| compound | space group | system | measured | method | remark | result |
|---|---|---|---|---|---|---|
| HfLi2Na2O4 | C2/m | - | - | HSE | - | calculated E_gap 4.90 eV |
| In4NP2As | Cm | - | - | HSE | - | V/N 23.3 Å³ per atom |
| AlTaZrC | P63mc | - | - | r²SCAN | - | bulk resistivity at room temperature 18.5 μΩ-cm |
| TiSeTe | P3m1 | - | - | MS2 | - | density of states N(E) averaged over approximately EF ± 0.2 eV 0.362 states/eV per atom; mean Fermi velocity ⟨vF⟩ 3.476 10⁵ m/s |
| MoTiGe2Si2 | Amm2 | - | - | PBEsol+DMFT | - | largest screened d-shell local moment in the paramagnetic phase 0.121 μB; maximum equal-time d-shell moment 1.732 μB; quasiparticle mass enhancement factor m*/mb 1.102 |
| Ga7N2P2As3 | R3m | +1.5% biaxial strain in the (0001) plane | - | SCAN+rVV10 | - | V/N 19.0 Å³ per atom |
| IrF3 | R-3c | - | formation enthalpy = -1013 kJ/mol for Ir2F6 (0 K) | GGA-PBEsol | - | ΔHf -1.25 eV atom⁻¹ |
| ordered MgS0.25Te0.75 | Cm | - | - | GGA-PBEsol | - | me* 0.20 m₀ |
| ordered SrAs0.25P2.75 | P1 | - | - | PET-OMat-S (machine-learned potential) | - | incompressibility 30 GPa |
| N2SeS2O2 | C2/c | at 2 GPa | - | HSE06+D3(BJ) | without LO-TO splitting | highest optical phonon frequency at Γ 1273 cm^-1 |
| Al2Ta4CN | P-3m1 | - | - | TPSS | - | density of states N(E) averaged over approximately EF ± 0.2 eV 0.268 states/eV per atom |
| Y5Si2O12 | C2/m | - | - | MACE-MPA-0 (machine-learned potential) | - | V/N 12.7 Å³ per atom |
| SrBi2SnO6 | R3 | at 4 GPa | - | r²SCAN | - | V/N 14.9 Å³ per atom |
| AlInPAs | Pmm2 | +0.75% uniaxial strain along [001] | - | HSE | - | calculated smallest direct gap 1.617 eV; E(ε) − E(0) 0.295 meV atom⁻¹; σ (uniaxial, tension positive) 0.522 GPa |
| Sc3As2S | Immm | at 20 GPa | - | r2SCAN+D3(BJ) | - | density of states N(E) averaged over approximately EF ± 0.2 eV 0.240 states/eV per atom |
| MgZnO2 | R3m | +3.6% biaxial strain in the (10-10) plane, other dimensions held | MgZnO2 (alloy, P63mc): band gap = 4.5 eV (film) | HSE | - | calculated E_gap 2.94 eV |
| AuCs2As | Cmcm | +0.75% biaxial strain in the (001) plane | - | HSE | - | calculated E_gap 1.50 eV |
| VO | P4/nmm | - | - | r²SCAN | - | density of states N(E) averaged over approximately EF ± 0.2 eV 0.673 states/eV per atom; mean Fermi velocity ⟨vF⟩ 3.804 10⁵ m/s |
| Ga3InSb3As | P3m1 | - | - | r²SCAN | - | density 5.498 g/cm^3; average distance from each atom to its closest neighbor 2.614 Å; lattice constant a 4.316 Å; c 14.31 Å; average nearest-neighbor distance at the 4-coordinate Sb site 2.691 Å |
| 3R-TaS2 | R3m | -2% biaxial strain in the (0001) plane | - | HSE06+D3(BJ) | - | min. optical phonon freq. at Γ (imag. as negative) 255.7 cm^-1 |
| Sc2Rb2F4Br3Cl | I4mm | - | - | r²SCAN | - | V/N 24.8 Å³ per atom |
| Cd5S3Se2 | I-4m2 | +2% uniaxial strain along [001] | - | Stillinger-Weber (force field) | - | E(ε) − E(0) 2.511 meV atom⁻¹; σ (uniaxial, tension positive) 1.558 GPa |
| TiZr2S2Se4 | P-3m1 | - | - | HSE06+D3(BJ) | - | calculated smallest direct gap 0.391 eV |
| CuLiS | P-6m2 | - | - | SG4 | - | modulus of rigidity (Hill average) 12.21 GPa; isotropic Young's modulus in the Voigt–Reuss–Hill (VRH) scheme 34.32 GPa; elastic modulus C11 149.3 GPa; elastic modulus C12 124.2 GPa; elastic modulus C13 7.54 GPa; elastic modulus C33 69.71 GPa |